Calculations on Cs₂K₄Zn₂O₅ in #12 with r2SCAN yield a net magnetic moment of 0.0 μB per atom.
Calculations on ordered In₀.₁₂₅Al₁.₈₇₅SiSe in #5 with r2SCANh yield a theoretical band gap of 1.9 eV.
Calculations on Cs₂CdTe₂ in #72 with DD-RSH-CAM with spin-orbit coupling yield a theoretical excess of the least direct gap over the band gap by DD-RSH-CAM of 0.01 eV.
Experimentally, CuSn (P63/mmc) has a volume of 19.33 Å³/atom (diffraction). With r2SCAN, we obtain for NiAs-type CuSn in P63/mmc a volume of 19 Å³ per atom.
Calculations on the point defect Alᵢ in ordered Sb₂Se₂.₂₅S₀.₇₅ in #2 with a hydrogen-like model (on r2SCAN+rVV10's band mass) (remark: a hydrogen-like estimate) yield a defect's donor level by DD-RSH-CAM, below the conduction-band bottom of 0.00 eV.
Calculations on LiScCr2O8 in I-4m2 with r2SCAN+U yield a volume of 12 Å³ per atom.
With r2SCAN+rVV10, we obtain for Cd3Pd(H2PO3)8·4H2O in P1 a density of 3.02 g/cm³, an energy above competing phases of 71 meV/atom and a cohesive energy of 4.11 eV/atom.
With the tool for HSE06 with many-body dispersion, we obtain for IrTe2 in P-3m1 (scheme: MBD-FI, parts: layers) an exfoliation energy in HSE06 without a dispersion term of 24.2 meV/Å².
Calculations on Ti2ZnN in Cmcm with r2SCAN yield a shear modulus of 111 GPa and a Young's modulus of 273 GPa.
Calculations on a (012) slab of Fe₂Al₁₃ in #2 with r2SCAN yield a work function of 4.1 eV.
Calculations on the point defect Ti_Hf in monoclinic HfO₂ in #14 with r2SCAN, against HSE06's band edges yield a defect's donor level, below the conduction-band bottom of 5.20 eV, a defect's acceptor level, above the valence-band top of 3.93 eV, a defect's deepest level, from the nearer band edge of 1.76 eV, a peak of the defect's emission of 3.04 eV and a defect's classical barrier to capture of 2.57 eV.
With r2SCAN, we obtain for SmErO₃ in #62 a bulk modulus of 159 GPa.
Calculations on a (101̄1) slab of NiGa₁₅Si₁₆O₄₈ in #157 with r2SCAN yield a surface energy of 1.2 J/m².
With r2SCAN, we obtain for a (101̄0) slab of 6H-BaRuO₃ an adsorption energy of H by r2SCAN of -1.024 eV, an adsorption energy of CO by r2SCAN of -2.02 eV and an adsorption energy of H less that of CO by r2SCAN of 1.00 eV.
With r2SCAN+rVV10, we obtain for Ti2Re in P-3m1 a formation energy of -0.3 eV per atom.
With r2SCAN, we obtain for a (010) slab of K₂MnO₄ in #62 a work function of 4.7 eV.
With r2SCAN, we obtain for CaCo₂B₆ in #71 a formation energy of -0.4 eV per atom.
With r2SCAN+D4, we obtain for a (001) slab of Bi₂AlS₄Br in #12 a surface energy of 0.3 J/m².
Calculations on CaTi₂Rh₃ in #123 with PBEsol yield a density of 7.61 g/cm³, an energy above competing phases of -5 meV/atom and a states at Fermi level of 0.70 per eV per atom.
With r2SCAN, we obtain for Zr₄Ta₂C₅ in #166 a formation energy of -0.9 eV per atom.
Calculations on a (010) slab of MgRhSi in #62 (sites: 2) with RPA, on RPBE's structures yield an adsorption energy of CO in the RPA of -1.13 eV.
With r2SCAN, we obtain for a (001) slab of LiAlTiO₄ in #95 (remark: may be polar) a surface energy of 1.5 J/m².
Calculations on Mg3CdTe4 in P-43m (no spin) with r2SCAN+rVV10 yield a density of 4.29 g/cm³ and a cohesive energy of 3.00 eV/atom.
Calculations on TaMnIr₂ in #225 with r2SCAN yield a formation energy of -0.5 eV per atom.